Computed values

LDA run on Bi2Te2Se [R3m], sheet, 2 layers (remark: doubtful) finished: electron affinity = 5.28 eV
LAK run on demicheleite-(I) (BiSI) [Pnma], (010) surface, 8.3 Å film finished: electron affinity = 3.81 eV [expt.: BiSI (Pnma): electron affinity = 4.3 eV (film, nanostructure, UPS ionisation energy minus optical gap)]
LDA run on Rb2PtI6 (rubidium hexaiodoplatinate) [Fm-3m, no. 225], (111) surface plane, thickness t = 12.9 Å finished: electron affinity = 5.06 eV
r2SCAN run on MoHfN2O2 (110) surface [C2/m, no. 12], thickness t = 7.5 Å finished: electron affinity = 4.78 eV
WC run on Al2LiNaO4 (010) surface [C2/m, no. 12], thickness t = 7.1 Å finished: electron affinity = 2.11 eV
rev-vdW-DF2 run on MoSeTe [P63mc], sheet, 1 layer (remark: doubtful) finished: electron affinity = 3.64 eV
PBE+D4 run on wurtzite gallium arsenide (11-20) surface, thickness t = 12.0 Å finished: electron affinity = 3.86 eV [expt.: GaAs (F-43m): electron affinity = 4.07 eV (p-type)]
PBEsol run on HfO2 [P42/nmc], (100) surface, 3.6 Å film finished: electron affinity = 2.34 eV [expt.: HfO2 (phase not stated): electron affinity = 2.7 eV]
PBE run on tetragonal Cu2BaS2 (100) surface, thickness t = 3.9 Å finished: electron affinity = 1.89 eV
r2SCAN+D3(BJ) run on H2ZnO2 [P-3m1, no. 164], ultrathin sheet, N = 3 layers finished: electron affinity = 0.97 eV
LDA run on GaS [P-6m2], sheet, 3 layers finished: electron affinity = 4.04 eV
HSE06@PBE run on A-lanthanum oxide (0001) surface, thickness t = 6.2 Å finished: electron affinity = 1.36 eV [expt.: La2O3 (P-3m1): electron affinity = 1.9 eV]